We ran HSE06@PBE on the tetragonal SiO2 (100) surface (I4_1/amd, #141) (7.0 Å thick film) and found that its theoretical minimum direct band gap is 6.659 eV. When bulk SiO2 (P42/mnm) is measured, the optical gap is 8.75 eV (single crystal, 290 K, optical absorption threshold).

We ran PBE+D2 on the point defect S(Cl) in rhombohedral AgCl (R-3m, #166) (-3% equibiaxial strain parallel to (111), S doping level 6.25%) and found that its theoretical widest band gap in the vicinity of the Fermi level is 0.816 eV and its theoretical energy of the lowest unoccupied state relative to the highest occupied state is 0.000 eV. Measurements on undoped AgCl (NaCl-type, Fm-3m) find a band gap of 3.25 eV (single crystal, indirect, optical absorption).

We ran DFT (PBEsol) on the orthorhombic Ta3CN2 (010) surface (Amm2, #38) (4.6 Å thick film) and found that its avg. NN distance rNN is 2.010 Å, its geometric slab thickness excluding atomic radii is 3.480 Å and its shortest interatomic distance d_min is 1.986 Å.

We ran DFT (PBEsol) on trigonal ordered Hg0.5Zn0.5Te (P3m1, #156) and found that its theoretical energy band gap is 0.00 eV.